Calculated properties

MnP-type PdSi (space group Pnma), -2% biaxial strain in the (001) plane | DFT (PBEsol) | average volume per atom 14.3 Å³ per atom; vs observed: unstrained PdSi (Pnma): volume = 14.51 Å³/atom (diffraction)
TaRuP (space group F-43m) | DFT (r2SCAN) | average volume per atom 16.5 Å³ per atom
LiCuH (space group #123) | DFT (r2SCAN) | average volume per atom 9.3 Å³ per atom
Fe2NiB2 (space group #10) | DFT (r2SCAN) | average volume per atom 8.8 Å³ per atom
KRbTiF4Cl2 (space group Cm) | DFT (r2SCAN) | average volume per atom 20.3 Å³ per atom
LaMnSbO6 (space group #149), under biaxial strain of -2% in the (10-10) plane | DFT (r2SCAN) | average volume per atom 12.9 Å³ per atom
AgCu2SbTe4 (space group #121) | DFT (PBEsol) | average volume per atom 28.7 Å³ per atom
V4ZnInN2 (space group #187) | DFT-LDA | average volume per atom 11.8 Å³ per atom